First-principles data

## Hg4ZnS2Te3 [R3m]
PET-OMat-S (machine-learned potential) results
heat of formation: -0.18 eV atom⁻¹

## Ag3In3Bi2 [Pm], -1% biaxial strain in the (001) plane
DFT (PBEsol) results
density of electronic states g(E) within roughly 0.2 eV on either side of the Fermi level: 0.384 states/eV per atom
strain energy per atom: 0.333 meV per atom
mean in-plane stress σ∥ (positive = tensile): -0.263 GPa

## MoSe3Te5W3 [Pm]
DFT-LDA results
cell volume per atom: 23.0 A^3/atom

## Ge2NiPd [P2_1/m], (001) plane strained biaxially by -3%
DFT-LDA results
density of electronic states g(E) within roughly 0.2 eV on either side of the Fermi level: 0.357 states/eV per atom
strain energy per atom: 17.89 meV per atom
mean in-plane stress σ∥ (positive = tensile): -6.540 GPa

## Sn9Si3O16 [C222], +1.5% biaxial strain in the (001) plane
DFT (PBEsol) results
cell volume per atom: 14.6 A^3/atom

## BrGdO [P4/nmm], (001) plane strained biaxially by -2%
PBE+D3(BJ) results
calculated electronic band gap: 2.94 eV

## Hf3O8Sn [Immm]
DFT (PBEsol) results
cell volume per atom: 12.3 A^3/atom

## Mg3O4Zn [Pm-3m], strained +1.5% in shear between [001] and [110]
GW (G0W0 from PBEsol) results
calculated minimum direct energy gap: 5.475 eV

## Ba2NbO6Sc [Amm2]
DFT (PBEsol) results
calculated minimum direct energy gap: 1.860 eV

## AlBGa2N4 [P3m1]
DFT (PBEsol) results
me*: 0.31 mₑ

## BaCuP [P6_3/mmc], -0.5% [0001] uniaxial strain
DFT-LDA results
density of electronic states g(E) within roughly 0.2 eV on either side of the Fermi level: 0.205 states/eV per atom
strain energy per atom: 0.165 meV per atom
axial stress under uniaxial loading (tensile positive): -0.423 GPa

## Hg5S4Se [R3m]
DFT (PBEsol) results
ρ: 7.669 g/cm³
mean nearest-neighbor separation: 2.560 Å
a-axis lattice constant: 4.198 Å
lattice constant c: 51.50 Å
average Hg-site bond length (4 nearest neighbors): 2.573 Å

## CrO6W [P42_12], lattice parameters set to WMoO6 values
DFT (PBEsol) results
remark: doubtful
mean nearest-neighbor separation: 1.773 Å
average Cr-site bond length (5 nearest neighbors): 1.810 Å

## GaInP2 [Cm], (001) plane strained biaxially by -1%
DFT (PBEsol) results
calculated minimum direct energy gap: 0.954 eV
observed: unstrained Ga0.5In0.5P (alloy, F-43m): band gap 1.9 eV (298 K, direct, random alloy (disordered Ga/In))

## TaTi3O8 [C222]
SevenNet-0 (machine-learned potential) results
remark: without LO-TO splitting
highest phonon wavenumber at q = 0 (without LO–TO splitting): 730 cm-1

## NbAlB4 [Pmmm]
DFT (PBE) results
ρ: 5.093 g/cm³
mean nearest-neighbor separation: 1.962 Å
a-axis lattice constant: 3.044 Å
unit-cell parameter b: 3.306 Å
lattice constant c: 5.285 Å
average Nb-site bond length (12 nearest neighbors): 2.425 Å

## Co2Fe2Ni [I4mm]
rSCAN results
density of electronic states g(E) within roughly 0.2 eV on either side of the Fermi level: 0.695 states/eV per atom
near-EF spin polarization: -63.95 %
maximum site-projected spin moment: 2.681 μ_B

## AsHgIZn [P3m1]
PET-MAD-S 1.6+D3(BJ) (machine-learned potential) results
cell volume per atom: 28.9 A^3/atom

## Ni3AgZn4 [Cmmm]
DFT (PBE) results
density of electronic states g(E) within roughly 0.2 eV on either side of the Fermi level: 0.446 states/eV per atom

## CaFe4Zr [F-43m]
r2SCAN meta-GGA results
density of electronic states g(E) within roughly 0.2 eV on either side of the Fermi level: 0.841 states/eV per atom
near-EF spin polarization: -27.90 %
maximum site-projected spin moment: 2.342 μ_B

## S3Sb2, nanosheet, ε = +4.8% along the shortest lattice translation, zero transverse strain
HSE06@PBE results
ionization potential (IP): 6.13 eV

## Mo4Cr2CN5 [P3m1]
DFT (PBE) results
remark: doubtful: it includes the strain energy of another functional's geometry
heat of formation: -0.39 eV atom⁻¹

## Si6Ta2Ti [C222]
AM05 results
density of electronic states g(E) within roughly 0.2 eV on either side of the Fermi level: 0.234 states/eV per atom

## NaSr2SiI [P4mm], +1% uniaxial strain along [001]
DFT (PBEsol) results
frequency of the lowest Γ-point optical mode (negative values denote imaginary frequencies): 42.82 cm-1

## AlRu3Si2W3 [P-62m], at 8 GPa
PW91 results
DOS at EF: 0.791 states/eV per atom

## GeMgN2 [R3m]
DFT-LDA results
me*: 0.14 mₑ

## Sn2S3Se [P3m1]
GW (G0W0 from PBE) results
calculated electronic band gap: 1.16 eV

## GeSiSn2 [Pmm2], (100) plane strained biaxially by -0.75%
DFT (PBE) results
density of electronic states g(E) within roughly 0.2 eV on either side of the Fermi level: 0.061 states/eV per atom

## Co7FeNi8 [Fmmm]
MEAM (force field) results
remark: without LO-TO splitting
highest phonon wavenumber at q = 0 (without LO–TO splitting): 304 cm-1

## Co3PdPt3 [R3]
DFT (PBEsol) results
density of electronic states g(E) within roughly 0.2 eV on either side of the Fermi level: 1.034 states/eV per atom
near-EF spin polarization: -53.03 %
maximum site-projected spin moment: 1.862 μ_B

## B1 AgCl, +1.5% [110] uniaxial strain
GFN1-xTB (tight binding) results
cell volume per atom: 21.7 A^3/atom
observed: unstrained AgCl (Fm-3m): volume 21.33 Å³/atom (diffraction)

## sinoite (N2OSi2), +2% [001] uniaxial strain
DFT (PBEsol) results
frequency of the lowest Γ-point optical mode (negative values denote imaginary frequencies): 160.4 cm-1
ε∞ (isotropic average): 3.388
static refractive index n(0) averaged over directions: 1.841
observed: unstrained N2OSi2 (Cmc21): refractive index 1.855 (at 589 nm, middle principal value)